crystal, symmetry, case, method, remark, result, observed
HfTiN, No. 113, superlattice with 2/2 periodicity, DFT-PBEsol, doubtful: it includes the strain energy of another functional's geometry, E_form -1.4 eV/atom, -
cadmium(II) fluoride (CdF2), -, "two-dimensional structure, bilayer, 0° twist, F over deeper-lying F", DFT (LDA), -, bilayer binding energy 0.299 J m⁻², -
NiTa2, Fm-3m, -, SevenNet-0 (machine-learned potential), -, mean atomic volume 17 Å3/atom, NiTa2 (I4/mcm): volume = 15.55 Å³/atom (diffraction)
Ga4N2AsP, No. 6, superlattice with 1/1 periodicity, DFT-PBEsol, -, density ρ 5.437 g/cm^3; avg. NN distance rNN 2.068 Å; cell length a 5.751 Å; length of lattice vector b 3.506 Å; cell length c 6.253 Å; angle β between the conventional lattice vectors a and c 90.04 deg, -
molybdenum diselenide (MoSe2), -, "two-dimensional structure, 2L, θ = 180°, Se atop Se", rev-vdW-DF2, -, cell length a 3.299 Å; avg. NN distance rNN 2.538 Å; z_max − z_min of the atomic positions 10.47 Å; center-to-center interlayer distance 7.113 Å, -
cadmium(II) iodide (CdI2), -, "two-dimensional structure, double layer, interlayer rotation 180°, I over a subsurface I site", hybrid DFT (HSE06), -, electron affinity 3.8 eV, -
WSeTe, -, sheet, rVV10, doubtful: it includes the strain energy of another functional's geometry, E_form -0.1 eV/atom, -
Co3SiGe, P-6m2, 3 + 3 superlattice, DFT-PBEsol, -, mean atomic volume 12 Å3/atom, -